[r2SCAN+rVV10] ordered Sc0.5Ga0.5N (R-3m): hole mass (harmonic mean over directions) = 0.637 m_e
[HSE03] cubic antiperovskite Ca3NSb: calculated smallest direct gap = 0.924 eV
[PBEsol] MgGeN2 (P3m1): shear modulus (Hill average) = 71.23 GPa, Young's modulus (Hill average) = 182.2 GPa, elastic constant C11 = 250.9 GPa, elastic constant C12 = 96.88 GPa, elastic constant C13 = 66.70 GPa
[PBE+SOC] LiI (Fm-3m), -1% [001] uniaxial strain: volume = 27 Å³/atom; vs lab value: unstrained LiI (Fm-3m): volume 27.00 Å³/atom (diffraction)
[r2SCAN] Li (Im-3m), starting from a body-centered cubic lattice: volume = 21 Å³/atom; vs lab value: volume 21.61 Å³/atom (293 K, diffraction)
[PBE] SnAs (I4mm), using the SnP cell parameters: calculated band gap = 0.0 eV
[MACE-MPA-0 (machine-learned potential)] TiSiC2 (P-4m2), under biaxial strain of -3% in the (110) plane: energy relative to the unstrained cell = 11.75 meV/atom, mean in-plane stress, positive in tension = -5.654 GPa
[PBEsol] D022 Al3Ti, -0.8% [001] uniaxial strain: phonon-limited resistivity at 300 K = 10 μΩ cm; vs lab value: Al3Ti (I4/mmm): resistivity 20 μΩ cm (film, approximate value)
[r2SCAN] NaNCO (R3m): volume = 14 Å³/atom; vs lab value: volume 13.93 Å³/atom (diffraction)
[PBE+D3] AlBNP (R3m), shear strain of +1.5% between the [1-100] and [0001] directions: energy relative to the unstrained cell = 0.700 meV/atom, shear stress = 1.298 GPa
[PET-OMAD-S (machine-learned potential)] Mg2SrAs2 (P-3m1): shear modulus (Hill average) = 35.38 GPa, Young's modulus (Hill average) = 85.04 GPa, elastic constant C11 = 95.52 GPa, elastic constant C12 = 29.78 GPa, elastic constant C13 = 24.04 GPa, elastic constant C33 = 82.95 GPa
[PBE+D3(BJ)] zinc-blende BP (F-43m), -3% biaxial strain in the (111) plane: calculated band gap = 1.0 eV; vs lab value: unstrained BP (F-43m): band gap 2.0 eV (300 K)